Calculations on Sr₄Te₃ [R-3m, rhombohedral] (at 1 GPa) with r2SCAN yield a (V − V_0)/V_0 of -3.403 %.

Calculations on ordered Si₀.₆₂₅Ge₀.₃₇₅ [P-43m, cubic] with GFN1-xTB (tight binding) yield a V/N of 22.8 Å³ per atom.

With PBEsol, we obtain for BaAg₃Si [I4mm, tetragonal] a lowest zone-center optical phonon frequency (negative if imaginary) of 23.23 cm⁻¹.

Calculations on ZrHf₂Se₄Te₂ [P3m1, trigonal] (on the lattice of ZrPt2Se4Te2) with HSE06+D3(BJ) yield a calculated VBM–CBM gap of 0.00 eV.

With r2SCAN, we obtain for GaAl₃Sb₃As [Pm, monoclinic] a CBM effective mass of 0.09 mₑ.

With EAM (force field), we obtain for FePd₂Cu [P4/mmm, tetragonal] a shear modulus (VRH average) of 47.32 GPa, a Young's modulus (Voigt–Reuss–Hill average) of 129.6 GPa, an elastic stiffness constant C11 of 245.5 GPa, an elastic stiffness constant C12 of 105.4 GPa, an elastic stiffness constant C13 of 150.7 GPa and an elastic stiffness constant C33 of 181.6 GPa.

With r2SCAN, we obtain for RuPtGa₂ [Fm-3m, cubic] a density of states within about 0.2 eV of the Fermi energy of 0.377 states/eV per atom, a Drude ħω_p (rms average over x, y and z) of 5.100 eV and a ρ × λ (directional average) of 15.16 10⁻¹⁶ Ω m².

With PET-OMat-S (machine-learned potential), we obtain for Hg₄SSe₂Te [R3m, rhombohedral] a lowest zone-center optical phonon frequency (negative if imaginary) of 16.80 cm⁻¹.

Calculations on Ca2Sc2O5 [P4/mmm] with PBEsol yield a V/N of 13.3 Å³ per atom.

With r²SCAN+rVV10, we obtain for orthorhombic GeS [Pnma] (-0.8% uniaxial strain along [001]) a lowest zone-center optical phonon frequency (negative if imaginary) of 44.68 cm⁻¹.

Calculations on Ba₄Ir₂Pt₂C₃N [Fmmm, orthorhombic] with SG4 yield a density of states within about 0.4 eV of the Fermi energy of 0.407 states/eV per atom.

With PBEsol, we obtain for AlGaTe5 [I-4] a bulk elastic modulus of 22 GPa.

Calculations on W₈NbMo [P-1, triclinic] with PBEsol (remark: doubtful) yield a density of states within about 0.2 eV of the Fermi energy of 0.465 states/eV per atom.

Calculations on TiRh [P2/m, monoclinic] with PBEsol yield a V/N of 14.4 Å³ per atom. In the lab, TiRh (P4/mmm) shows a volume of 14.60 Å³/atom (diffraction).

With r²SCAN+SOC, we obtain for ordered Ta₀.₅Nb₀.₅N [Pmm2, orthorhombic] an E_f of -1.30 eV/atom.

Calculations on Li3BiSe4 [Cmmm] with PBEsol yield a lowest zone-center optical phonon frequency (negative if imaginary) of 49.65 cm⁻¹.

With PBEsol+U, we obtain for ramsdellite-type TiO₂ (+2.4% biaxial strain in the (100) plane) a V/N of 12.0 Å³ per atom. In experiments on unstrained TiO2 (Pnma), the volume is 11.43 Å³/atom (diffraction).

Calculations on Ag2Ir5 [I4/mmm] with r2SCAN yield a density of 18.59 g/cm3, an average nearest-neighbor distance of 2.690 angstrom, a unit cell dimension a of 2.736 angstrom, a c-axis length of 28.08 angstrom and a ⟨d_NN⟩ (Ir site, 12-fold coordination) of 2.737 angstrom.

Calculations on HfAlC₂ [P4/mmm, tetragonal] (+2.4% uniaxial strain along [001]) with WC (remark: without LO-TO splitting) yield a highest phonon wavenumber at q = 0 (without LO–TO splitting) of 601 cm⁻¹.

With MACE-MPA-0+D3(BJ) (machine-learned potential), we obtain for Li₂H₆PtO₆ [P-3, trigonal] (-0.75% biaxial strain in the (0001) plane) (remark: without LO-TO splitting) a highest phonon wavenumber at q = 0 (without LO–TO splitting) of 3299 cm⁻¹.

With PET-OMAD-S+D3(BJ) (machine-learned potential), we obtain for ordered Mg₀.₂Cd₀.₈Te [I-4, tetragonal] an elastic stiffness constant C44 of 17.26 GPa, a Poisson's ratio (Hill) of 0.377, an aggregate compressional wave velocity V_P of 3.243 km/s, a polycrystalline transverse sound velocity of 1.440 km/s and a Debye characteristic temperature from elastic data of 151.1 K.

Calculations on Ti₅In [P-62m, hexagonal] (+1% biaxial strain in the (0001) plane) with SevenNet-l3i5 (machine-learned potential) (remark: without LO-TO splitting) yield a highest phonon wavenumber at q = 0 (without LO–TO splitting) of 195 cm⁻¹.

Calculations on BaSbAs [Amm2, orthorhombic] with r²SCAN+SOC yield a V/N of 32.8 Å³ per atom.

With MACE-MPA-0 (machine-learned potential), we obtain for Ta₃NbSb₄O₄ [P1, triclinic] (remark: without LO-TO splitting) a highest phonon wavenumber at q = 0 (without LO–TO splitting) of 538 cm⁻¹.

Calculations on PbMg2ZnSeTe3 [Amm2] with HSE06 yield a calculated VBM–CBM gap of 0.49 eV.

With r2SCAN, we obtain for Cu2MgSiSe2Te2 [C2] a V/N of 24.7 Å³ per atom.

With PBEsol, we obtain for CoNiGe₂Si₂ [R-3m, rhombohedral] a V/N of 13.7 Å³ per atom.

Calculations on NdHI₂ [P6₃/mmc, hexagonal] (on the lattice of LaHI2) with rVV10 yield an average nearest-neighbor distance of 2.854 angstrom and a ⟨d_NN⟩ (Nd site, 3-fold coordination) of 2.451 angstrom.

With r2SCAN, we obtain for KMgSb [P4/nmm, tetragonal] an E_f of -0.74 eV/atom.

Calculations on Be₂PN₃ [Cmc2₁, orthorhombic] (+0.75% uniaxial strain along [001]) with r2SCAN yield an energy difference ΔE with respect to the unstrained lattice of 0.773 meV atom⁻¹ and a uniaxial stress σ (positive in tension) of 4.213 GPa.

Calculations on BaSn3Te4 [Cmmm] with MS0 yield a calculated VBM–CBM gap of 0.32 eV.

Calculations on PtPdGeSi [Pmn21] with HSEsol+SOC yield a V/N of 15.1 Å³ per atom.